First-principles data

Formula; Symmetry; System; Theory; Remark; Result; experimental value
LaPtSb; P63/mmc; -; r2SCAN; -; "density 9.871 g/cm³; mean distance to the nearest neighbour 2.892 Å; lattice constant a 4.583 Å; lattice constant c 8.428 Å; mean distance from the Sb site to its 3 nearest neighbours 2.646 Å"; -
H4SnP2F2; C2/m; -; r2SCAN+D3(BJ); -; hole mass (harmonic mean over directions) 0.466 m_e; -
Zr2Sc8CdMg; I4/mmm; +0.8% biaxial strain in the (110) plane; PBEsol; -; volume 22.9 Å³/atom; -
Ni2CoMn3; Pmmm; -; MEAM (force field); not the ground state; bulk modulus 168 GPa; -
MgIn2PbCl6; R3; -; TASK; doubtful; hole mass (harmonic mean over directions) 5.791 m_e; -
CuIrLaCa; P3m1; -; PET-OMat-S (machine-learned potential); without LO-TO splitting; top optical phonon 196 cm-1; -
RhGaLi2O4; P2/m; -; N12; -; mean electron mass 1.10 m_e; -
Zn3MgSe2Te2; Pm; on the lattice of CdZn3Se2Te2; PET-OMat-S (machine-learned potential); -; lowest optical phonon at the zone centre (negative if imaginary) 40.28 cm⁻¹; -
LaMn2Ga2; I4/mmm; -; r2SCAN+rVV10; not the ground state; net moment 1.48 μB/atom; -
CaBa3; Cmmm; -; PET-OMat-S (machine-learned potential); -; lowest optical phonon at the zone centre (negative if imaginary) 24.80 cm⁻¹; -
NbWC2; R3m; -; r2SCAN; -; energy of formation -0.28 eV/atom; -
KBC; P63/mmc; -; LAK; -; volume 11.7 Å³/atom; -
WP2; C2/m; -3% uniaxial strain along [100]; PET-MAD-S 1.6 (machine-learned potential); without LO-TO splitting; top optical phonon 468 cm-1; unstrained WP2 (C2/m): highest zone-centre phonon = 508 cm⁻¹ (single crystal, Raman scattering)
GeAs2Te4; R-3m; +2.4% biaxial strain in the (0001) plane; rVV10; doubtful: the gap is so narrow that the bands may be crossed or inverted; calculated band gap 0.05 eV; -
Ga2HgPdLa; F222; -; r2SCAN; -; volume 21.0 Å³/atom; -
TaV2MoO6; R3; at 2.5 GPa; r2SCAN; doubtful; largest spin moment on one atom 2.083 μB; -